Computed values

crystal; symmetry; system; theory; remark; result; lab value
ZrPtS2Se2; -; 2D sheet; GFN1-xTB (tight binding); -; harmonic mean of the directional hole effective masses 2.192 m_e; -
monoclinic barium gallium arsenide (BaGa2As2); P2_1/c, no. 14; -4.5% equibiaxial strain in (010); DFT (PBEsol); -; mean atomic volume 24.0 Å3/atom; unstrained BaGa2As2 (P21/c): volume = 25.62 Å³/atom (200 K, diffraction)
cubic ZnTe; -; -; DFT (PBE); -; electron effective mass m* 0.09 m_e; electron mass = 0.12 m_e (weighted average over directions)
NiZnSe2; R-3m; -0.8% biaxial strain in the (0001) plane; PET-OMat-S (machine-learned potential); -; mean atomic volume 17.3 Å3/atom; -
tetragonal yttrium aluminum nitride (YAlN2); P4/mmm, no. 123; -; DFT (PBEsol); -; enthalpy of formation -1.17 eV per atom; -
tetragonal Rb2ClBr; P4/mmm, no. 123; +1.5% equibiaxial strain in (001); DFT (PBE); without LO-TO splitting; highest Γ-point phonon frequency 117 cm-1; -
trigonal lutetium gallium oxide (LuGaO3); P3m1, no. 156; -2.4% equibiaxial strain in (0001); DFT (PBEsol); -; "lowest ω_opt(Γ) (< 0 if imaginary) 85.17 cm-1; average high-frequency dielectric constant 4.384; directionally averaged long-wavelength refractive index 2.094"; -
tetragonal lead tin mercury telluride (Pb2SnHgTe4); P4/mmm, no. 123; +1.5% equibiaxial strain in (110); DFT (PBEsol); -; "electronic density of states near the Fermi level (within about 0.2 eV) 0.304 states/eV per atom; ΔE vs. the undeformed cell 4.887 meV atom⁻¹; avg. in-plane stress (+ = tension) 1.565 GPa"; -
Sr2CrMoO6; Fm-3m; -; DFT (r2SCAN); -; mean atomic volume 11.9 Å3/atom; -
rhombohedral GeSiC2; R3m, no. 160; +1% biaxial strain parallel to (11-20), zero out-of-plane strain; GFN1-xTB (tight binding); -; "ΔE vs. the undeformed cell 3.317 meV atom⁻¹; avg. in-plane stress (+ = tension) 4.405 GPa"; -
Li2AgSn; F-43m; at 5 GPa; DFT (PBEsol); -; mean atomic volume 15.8 Å3/atom; Li2AgSn (F-43m) at ambient pressure: volume = 17.58 Å³/atom (diffraction)
monoclinic indium gallium nitride (InGa5N6); Cm, no. 8; -0.5% equibiaxial strain in (001); GFN1-xTB (tight binding); -; mean atomic volume 13.5 Å3/atom; -